First-principles data

| Formula | Symmetry | Case | Method | Result | experiment |
|---|---|---|---|---|---|
| BSb | - | ultrathin sheet | HSE06@PBE | theoretical lowest direct band-gap energy E_dir 0.566 eV | - |
| ordered Ge0.5Si0.5O2 | C2 | biaxially strained by +1.5% in the (001) plane, cell otherwise fixed | DFT (PBE) | theoretical lowest direct band-gap energy E_dir 3.902 eV | - |
| ordered Si2.25Ge0.75N4 | P1 | - | HSE06@PBE | theoretical lowest direct band-gap energy E_dir 5.329 eV | - |
| cubic HfO2 | Fm-3m | - | HSEsol | theoretical lowest direct band-gap energy E_dir 5.364 eV | HfO2 (monoclinic, P21/c): smallest direct gap 5.61 eV (powder, 300 K, diffuse reflectance) |
| Ta3NbO10 | Cm | - | DFT (PBE) | theoretical lowest direct band-gap energy E_dir 1.723 eV | - |
| spinel Mg2GeO4 | - | biaxially strained by +2% in the (110) plane, cell otherwise fixed | DFT-LDA | theoretical lowest direct band-gap energy E_dir 2.789 eV | Mg2GeO4 (spinel, Fd-3m): optical gap 5.1 eV (film, spectroscopic ellipsometry) |
| ordered Ga0.5Al0.5As0.5Sb0.5 | R3m | (0001) biaxial strain, ε = -0.8% | HSE06@PBE | theoretical lowest direct band-gap energy E_dir 0.904 eV | - |
| CdZnS2 | P3m1 | - | DFT-LDA | theoretical lowest direct band-gap energy E_dir 1.218 eV | - |
| MgSnO2 | P4mm | - | HSE06@PBE | theoretical lowest direct band-gap energy E_dir 2.793 eV | - |
| Cd2ZnSe3 | I-4m2 | - | AM05 | theoretical lowest direct band-gap energy E_dir 0.718 eV | Cd2ZnSe3 (alloy, P63mc): band gap 1.99 eV (295 K, photoluminescence) |
| Cr2S3 | R-3 | - | B3LYP | theoretical lowest direct band-gap energy E_dir 1.665 eV; largest local magnetic moment (spin contribution) 2.556 μB | band gap 0.98 eV (powder, UV-Vis absorption), ordered moment 1.82 μB (β, for Cr, 4.2 K, Cr III site) |
| Pb2ZrSnO6 | I4/m | at p = 16 GPa | r2SCAN meta-GGA | theoretical lowest direct band-gap energy E_dir 2.799 eV | - |